{"compound": "trigonal W2Mo2Se5Te3", "space_group": "P3m1, No. 156", "system": "shear strain of +1.2% between the [11-20] and [1-100] directions", "method": "HSE06@PBE", "computed smallest direct gap [eV]": 1.638}
{"compound": "rhombohedral LaYAl2O6", "space_group": "R32, No. 155", "method": "HSE06 hybrid DFT", "computed smallest direct gap [eV]": 6.285}
{"compound": "cubic RbAu", "space_group": "Pm-3m, No. 221", "method": "DFT (PBE)", "computed smallest direct gap [eV]": 1.849}
{"compound": "trigonal Se", "space_group": "P3121, No. 152", "method": "DFT (PBEsol)", "remark": "doubtful: it relaxed to a cell whose proportions differ from the given one's by over 8%", "computed smallest direct gap [eV]": 0.437, "observed": "smallest direct gap = 1.95 eV (at an unstated temperature)"}
{"compound": "rhombohedral Sc4AlN5", "space_group": "R-3m, No. 166", "system": "(0001) plane strained biaxially by -3.6%", "method": "DFT (PBE)", "remark": "doubtful: the gap is so narrow that the bands may be crossed or inverted", "computed smallest direct gap [eV]": 1.036}
{"compound": "GeSi3O8", "space_group": "Cmmm", "system": "-0.8% biaxial strain in the (001) plane", "method": "HSE06@PBE", "computed smallest direct gap [eV]": 6.040}
{"compound": "tetragonal WSe3", "space_group": "P-421m, No. 113", "method": "HSE06 hybrid DFT", "computed smallest direct gap [eV]": 1.014}
{"compound": "rhombohedral AgLi7O4", "space_group": "R-3m, No. 166", "method": "DFT (PBEsol)", "computed smallest direct gap [eV]": 2.666}
{"compound": "hexagonal WMoO4", "space_group": "P-6m2, No. 187", "method": "DFT-LDA", "computed smallest direct gap [eV]": 1.267}
{"compound": "orthorhombic SnO", "space_group": "Cmc21, No. 36", "system": "1 GPa", "method": "HSE06@PBE", "computed smallest direct gap [eV]": 2.186, "observed": "SnO (P4/nmm) at ambient pressure: smallest direct gap = 2.5 eV"}
{"compound": "BiSbSe3", "system": "sheet, biaxial strain ε_∥ = +0.75%", "method": "DFT (PBE)", "computed smallest direct gap [eV]": 1.050}
{"compound": "BaHg2Si2S7", "space_group": "Pc", "method": "r2SCAN meta-GGA", "computed smallest direct gap [eV]": 2.296}
{"compound": "orthorhombic Hf2ZrTiO8", "space_group": "Cmmm, No. 65", "system": "(010) plane strained biaxially by +1.2%", "method": "DFT (PBEsol)", "computed smallest direct gap [eV]": 2.538}
{"compound": "trigonal Cd2HgS2Se", "space_group": "P3m1, No. 156", "method": "HSE06@PBE", "computed smallest direct gap [eV]": 0.909}
{"compound": "fluorite CdF2", "space_group": "Fm-3m", "method": "GW (G0W0@PBE)", "computed smallest direct gap [eV]": 5.957, "observed": "smallest direct gap = 8.4 eV"}
{"compound": "monoclinic BaSrHfZrO6", "space_group": "P2/m, No. 10", "system": "2 GPa", "method": "RPBE", "computed smallest direct gap [eV]": 3.511}
{"compound": "InAs", "system": "(111) plane strained biaxially by +2.4%", "method": "B3PW91", "remark": "doubtful: the step to a band edge, which was taken from another method's bands, may not hold here", "computed smallest direct gap [eV]": 0.524, "observed": "unstrained InAs (sphalerite, F-43m): band gap = 0.36 eV (at Γ)"}
{"compound": "cinnabar (HgS)", "method": "HSE06@PBE", "computed smallest direct gap [eV]": 1.982, "observed": "band gap = 2.1 eV (red form)"}
{"compound": "ZnO", "system": "-0.8% uniaxial deformation along [1-100]", "method": "HSE06@PBE", "computed smallest direct gap [eV]": 2.453, "observed": "unstrained ZnO (wurtzite, P63mc): band gap = 3.2 eV"}
{"compound": "rhombohedral LaAlH6", "space_group": "R-3m, No. 166", "method": "rSCAN", "computed smallest direct gap [eV]": 3.486}
{"compound": "wurtzite AlN", "space_group": "P63mc", "method": "GLLB-SC", "computed smallest direct gap [eV]": 6.449, "observed": "band gap = 6.0 eV (wurtzite, 300 K)"}
{"compound": "HfSi5N8", "space_group": "R-3m", "method": "PBE0@PBE", "computed smallest direct gap [eV]": 3.919}
{"compound": "tetragonal MgSnO2", "space_group": "P4mm, No. 99", "method": "HSE06@PBE", "computed smallest direct gap [eV]": 2.812}
{"compound": "monoclinic HfO2", "system": "(001) plane strained biaxially by -1%", "method": "PW91", "computed smallest direct gap [eV]": 4.096, "observed": "unstrained HfO2 (monoclinic, P21/c): smallest direct gap = 5.61 eV (powder, 300 K, diffuse reflectance)"}
{"compound": "Ga3P2As", "space_group": "Imm2", "system": "+2.4% uniaxial strain along [001]", "method": "HSE06@PBE", "computed smallest direct gap [eV]": 1.685}
{"compound": "SnPtS4", "space_group": "P3m1", "method": "HSE06@PBE", "computed smallest direct gap [eV]": 2.109}
{"compound": "tetragonal Ti2CO2", "space_group": "I-4m2, No. 119", "system": "at the lattice parameters of Ge2CO2", "method": "PBE+D3(BJ)", "computed smallest direct gap [eV]": 1.178}
{"compound": "orthorhombic Sn2GeSiO8", "space_group": "Cmm2, No. 35", "method": "DFT (PBEsol)", "computed smallest direct gap [eV]": 1.484}
{"compound": "monoclinic SnSiO4", "space_group": "P2, No. 3", "method": "HSE06 hybrid DFT", "computed smallest direct gap [eV]": 4.038}
{"compound": "trigonal BeCdNCl", "space_group": "P3m1, No. 156", "system": "10 GPa", "method": "DFT-LDA", "computed smallest direct gap [eV]": 0.566}
{"compound": "In3GaTe4", "space_group": "P3m1", "method": "PBE0@PBE", "computed smallest direct gap [eV]": 1.328}
{"compound": "cubic BAs", "space_group": "F-43m, No. 216", "method": "HSE06+D3(BJ)", "computed smallest direct gap [eV]": 4.098, "observed": "smallest direct gap = 4.12 eV (298 K, ellipsometry)"}